Calculated properties

compound	symmetry	case	theory	remark	result	experiment
InAl4P3As2	No. 160	-	PET-OMat-S (machine-learned potential)	-	formation energy from the elements -0.48 eV atom⁻¹	-
WSSe	No. 160	ultrathin sheet, 2L	HSE06@PBE	-	calculated bandgap 1.56 eV	WSSe (R3m): optical gap = 1.84 eV (film, 1 layer, photoluminescence band centre)
chalcopyrite CuGaSe2	-	-1.6% biaxial strain in the (001) plane	PBEsol	-	a-axis lattice constant 5.486 Å; unit-cell edge length c 11.36 Å	unstrained CuGaSe2 (I-42d): a = 5.618 Å
hcp Ag	P63/mmc	(0001) surface, 16.4 Å film	MACE-MPA-0 (machine-learned potential)	-	specific surface energy 0.70 J/m2	Ag (Fm-3m): mean surface energy = 1.14 J/m² (crystal-vapour)
(001) TaNb2CN2 surface	No. 71	thickness t = 18.9 Å	PBE	-	average nearest-neighbor distance ⟨dNN⟩ 2.163 Å; film thickness t from the outermost nuclear positions 17.20 Å; smallest interatomic separation 2.074 Å	-
La2AgCuSb4	P-4m2	neutral Ag-on-Sb antisite (site 2 of 3), 32-atom cell, from the pure elements	PBE+D3	doubtful: it includes the strain energy of another functional's geometry	formation enthalpy 0.68 eV	-
LaSeBr	No. 62	-	PET-MAD-S 1.6 (machine-learned potential)	-	volume 28.0 A^3/atom	-
(111) Sr2CoH6 surface	No. 225	thickness t = 12.9 Å	PBE	-	film thickness t from the outermost nuclear positions 10.60 Å; smallest interatomic separation 1.606 Å	-
(100) PtNi3Al4 surface	No. 65	thickness t = 11.6 Å	PBEsol	-	D(E) averaged from about 0.2 eV below to about 0.2 eV above EF 0.450 states/eV per atom	-
rutile MgF2	P42/mnm	(001) surface, 7.5 Å film	r²SCAN	-	CBM depth below vacuum 1.27 eV	-
In3GaAl2P2As4	Pm	-	PBEsol	-	density ρ 4.687 g cm⁻³; average nearest-neighbor distance ⟨dNN⟩ 2.466 Å; a-axis lattice constant 7.115 Å; unit-cell edge length b 4.106 Å; unit-cell edge length c 10.06 Å; angle between the a and c axes of the conventional cell 90.11 °	-
L10 NiFe	P4/mmm	-	RPBE	-	magnetic moment 1.63 Bohr magnetons per atom	Fe0.5Ni0.5 (alloy, Fm-3m): saturation moment per atom = 1.65 μB (magnetisation)
In2O3	-	(0001) film, about 10 Å thick, with Y for the outermost In	PBEsol	-	ionisation energy 3.78 eV	-
(11-20) Li4Cl3Br surface	No. 166	thickness t = 3.7 Å	PBEsol	-	calculated lowest direct bandgap 5.190 eV	-
(001) TiN surface	-	thickness t = 12.8 Å	PBE+rVV10L	-	D(E) averaged from about 0.2 eV below to about 0.2 eV above EF 0.374 states/eV per atom	-
(100) Ni2GaAs surface	No. 31	thickness t = 5.2 Å	PBE	-	E_vac − EF 4.65 eV	-
TiPt3	-	(111) slab, t ≈ 9 Å, outermost Pt atoms replaced with Ni	PBE	-	D(E) averaged from about 0.2 eV below to about 0.2 eV above EF 0.613 states/eV per atom	-
WS2	-	neutral vacant S site in a sheet, supercell size: 36 atoms, chemical potential limit: S-rich	PET-OMat-S (machine-learned potential)	-	formation enthalpy 3.00 eV	-
Ge3Si3N8	No. 166	neutral Ge on the Si site (4-fold site), 28-atom simulation cell	PBE0@PBE	-	calculated largest spacing between adjacent energy levels near the Fermi level 3.705 eV; calculated E_gap (HOMO-LUMO) 3.705 eV	-
CdSb	Pbca	(001) surface, 17.1 Å film	WC	-	calculated bandgap 0.42 eV	bulk CdSb (orthorhombic, Pbca): band gap = 0.48 eV
HfSnGe2Si2N8	No. 1	-	PET-OMAD-S (machine-learned potential)	-	aggregate shear-wave velocity VS 3.594 km s⁻¹; Debye temperature from elastic constants 525.8 K	-
NiClI	No. 160	-	SCAN	doubtful: it includes the strain energy of another functional's geometry	formation energy from the elements -0.79 eV atom⁻¹	-
Sc2O3	P-3m1	(0001) surface, 11.1 Å film	HSE06	-	calculated bandgap 5.65 eV	bulk Sc2O3 (Ia-3): band gap = 6.0 eV (approximate)
HfTi	C2/m	-	PBEsol	-	mean interatomic distance between hafnium and its 12 nearest neighbouring atoms 3.011 Å; mean interatomic distance between titanium and its 12 nearest neighbouring atoms 2.999 Å	-